## C1 Pb1 Sn1 Ti1 (space group Pmm2, No. 25), 1 GPa
PBE+D3(BJ) results
DOS near EF (about ±0.2 eV): 0.586 states/eV per atom

## wurtzite CdSe (space group P63mc), +0.8% biaxial strain in the (0001) plane
PW91 results
remark: without LO-TO splitting
highest phonon wavenumber at q = 0 (without LO–TO splitting): 182 cm-1

## C1 N1 Ti2 (space group Pmmm, No. 47), Pmmm ordered phase
TPSS results
remark: doubtful: it includes the strain energy of another functional's geometry
E_form: -1.4 eV/atom

## Ge1 N4 Si2 (space group P21/m, No. 11)
PET-OMAD-S (machine-learned potential) results
E_form: -0.9 eV/atom

## CdCl2-type NiCl2 (space group R-3m, No. 166), biaxial ε∥ = +1%, (0001) plane
rev-vdW-DF2 results
net spin moment: 0.7 Bohr magnetons per atom

## Mo1 O5 W1 (space group Pmma, No. 51)
PET-OMat-S (machine-learned potential) results
volume per atom: 13 Å³ per atom

## As1 Fe1 O4 (space group Cmcm, No. 63)
MACE-MPA-0 (machine-learned potential) results
remark: without LO-TO splitting
highest phonon wavenumber at q = 0 (without LO–TO splitting): 813 cm-1

## Cs2Ge2Cl3Br3 (space group Cm), +1.2% biaxial strain in the (001) plane
DFT (PBEsol) results
directional harmonic mean hole mass ⟨1/mh*⟩⁻¹: 0.041 m0

## GeSbCl (space group P3m1)
DFT (PBEsol) results
volume per atom: 26 Å³ per atom

## Cd1 Mg1 Se5 Zn3 (space group R3m, No. 160)
RPBE results
directional harmonic mean hole mass ⟨1/mh*⟩⁻¹: 0.407 m0

## H1 Li1 Nb2 O6 (space group R3, No. 146), 1.5 GPa
DFT (PBEsol) results
lattice parameter along the a axis: 4.832 Å
c: 14.12 Å
theoretical density: 5.057 g/cm^3
mean nearest-neighbour distance: 1.734 Å

## Ge3Si3N8 (space group P-6), +1% biaxial strain in the (0001) plane
PBE+D3 results
calculated VBM–CBM gap: 2.8 eV

## HfWN2 (space group P-6m2), -3% uniaxial strain along [1-100]
DFT (r2SCAN) results
mean lateral strain ε_lat: 1.064 %

## ilmenite ZnSnO3
DFT (PBE) results
calculated Eg^dir: 1.363 eV
lab value: band gap 3.7 eV (powder, optical absorption)

## Ba3 In2 N2 Zr3 (space group P-4m2, No. 115)
DFT (PBEsol) results
theoretical density: 6.466 g/cm^3
mean nearest-neighbour distance: 2.579 Å
lattice parameter along the a axis: 4.870 Å
c: 10.21 Å
⟨d⟩ from the Ba site to its 2 NNs: 2.694 Å

## Zn2SSe (space group R3m)
HSE06@PBE results
calculated VBM–CBM gap: 2.6 eV

## Li5GdO4 (space group Pmmn)
PBE+U results
volume per atom: 12 Å³ per atom

## chalcopyrite AgAlSe2, 3 GPa
HSE06@PBE results
calculated Eg^dir: 2.270 eV
lab value: AgAlSe2 (chalcopyrite, I-42d) at ambient pressure: band gap 2.55 eV

## SbSe (space group P63/mmc)
DFT (PBEsol) results
remark: doubtful
DOS near EF (about ±0.2 eV): 0.490 states/eV per atom
average Fermi velocity: 7.524 10⁵ m/s

## Se5 Ta1 V1 (space group C2/m, No. 12)
DFT (PBE) results
E_form: -0.3 eV/atom

## Cd1 S1 (space group P63mc, No. 186)
r2SCAN+D3(BJ) results
remark: without LO-TO splitting
highest phonon wavenumber at q = 0 (without LO–TO splitting): 302 cm-1
lab value: Cd1 S1 (F-43m): highest zone-centre phonon 246 cm⁻¹ (film, 4.1 nm, 100 K, in situ resonant Raman)

## ordered Mg0.75Zn0.25O (space group P4/mmm, No. 123)
DFT (PBE) results
E_form: -2.3 eV/atom

## Cs1 Cu4 S3 (space group P4/mmm, No. 123), same cell size and shape as RbCu4S3
DFT (PBEsol) results
DOS near EF (about ±0.2 eV): 0.464 states/eV per atom

## ordered In0.4Ga0.6P (space group R3m, No. 160)
PET-OMat-S (machine-learned potential) results
compression modulus: 66 GPa

## ordered WS1.5Se0.5 (space group P3m1, No. 156)
hybrid DFT (HSE06) results
calculated VBM–CBM gap: 1.4 eV

## Ru2IrNi2Al5 (space group P4mm), +2.25% biaxial strain in the (001) plane
DFT (PBEsol) results
strain perpendicular to the (001) plane: -1.568 %

## H6 Li1 Pb1 Ti1 (space group F-43m, No. 216)
DFT (PBE) results
DOS near EF (about ±0.2 eV): 0.417 states/eV per atom
spin polarisation near the Fermi level: 57.53 %
largest local magnetic moment (spin contribution): 0.236 μB

## Al1 Cu1 (space group P4/mmm, No. 123), biaxial ε∥ = +1%, (110) plane
PET-OMAD-S (machine-learned potential) results
remark: doubtful: it relaxed to a cell whose proportions differ from the given one's by over 8%; without LO-TO splitting
highest phonon wavenumber at q = 0 (without LO–TO splitting): 251 cm-1

## CoMnP (space group P-62m), started as Amm2
SevenNet-l3i5 (machine-learned potential) results
total energy with respect to the P-62m structure: 0.00 meV atom⁻¹

## β-MgPd3 (space group Pm-3m, No. 221)
EAM (force field) results
compression modulus: 130 GPa

## SnSi3O8 (space group Pmmm)
DFT (r2SCAN) results
ΔE relative to the Immm configuration: 48.48 meV atom⁻¹

## Nb1 Si6 W2 (space group Fmmm, No. 69), +2% [001] uniaxial strain, lateral dimensions fixed
DFT (PBEsol) results
DOS near EF (about ±0.2 eV): 0.274 states/eV per atom
strain energy: 7.386 meV atom⁻¹
uniaxial stress (tension positive): 8.699 GPa